First-principles data

formula & space group & functional & result & experiment \\
\hline
Cr2S3 & #70 & PBE & calculated density 3.79 g/cm^3; E_hull (compound itself excluded from the hull) 47 meV per atom; cohesion energy 4.17 eV per atom & Cr2S3 (phase not stated): cohesive energy = 4.05 eV per atom (heats of formation); Cr2S3 (rhombohedral, R-3): density = 3.77 g/cm³ \\
BaFeF4 & #36 & PBE & V/N 15.8 Å3/atom & volume = 15.33 Å³/atom (diffraction) \\
skutterudite FeSb3 & - & the calculation of magnetocrystalline anisotropy (cubic symmetry alone, to second order) & self-consistent r2SCAN magnetocrystalline anisotropy constant K 0.00 MJ/m³; MAE per magnetic atom (r2SCAN, self-consistent) 0.000 meV & - \\
K4P2O7 & #194 & r²SCAN & calculated density 2.43 g/cm^3; E_hull (compound itself excluded from the hull) 23 meV per atom; cohesion energy 4.74 eV per atom & K4P2O7 (phase not stated): density = 2.33 g/cm³ \\
MoNCl3 & #2 & DD-r2SCANH with spin-orbit coupling & theoretical energy gap 3.47 eV & - \\
RbCoS2 & #63 & r²SCAN & V/N 24.6 Å3/atom & - \\
MnFe2TcO6 & #7 & r2SCAN+U & E_f -1.78 eV per atom & - \\
Ni3TeO6 & #2 & r2SCAN+U & E_f -1.20 eV per atom & Ni3TeO6 (R3): formation enthalpy = -1265 kJ/mol, or -1.311 eV/atom (powder, 298 K, transpiration vapour pressure) \\
KNa2BiF6 & #31 & r2SCAN+rVV10 & calculated density 5.04 g/cm^3; E_hull (compound itself excluded from the hull) 42 meV per atom; cohesion energy 3.96 eV per atom & - \\
PON & Cc & r²SCAN & calculated density 2.90 g/cm^3; E_hull (compound itself excluded from the hull) 30 meV per atom; cohesion energy 4.93 eV per atom & - \\
Li2ClF & #123 & r²SCAN & calculated density 2.21 g/cm^3; cohesion energy 3.76 eV per atom & - \\
Mo2ZnN & #164 & r²SCAN & E_f -0.24 eV per atom & - \\
P2O3 & #11 & PBE & V/N 21.4 Å3/atom & - \\
BaFeI4 & #121 & r²SCAN & V/N 43.6 Å3/atom & - \\
Ni3CdH & #221 & r²SCAN & magnetization M 0.15 Bohr magnetons per atom & - \\
LaAuSn & #189 & r²SCAN & G-modulus 26 GPa; elastic modulus (E) 70 GPa & - \\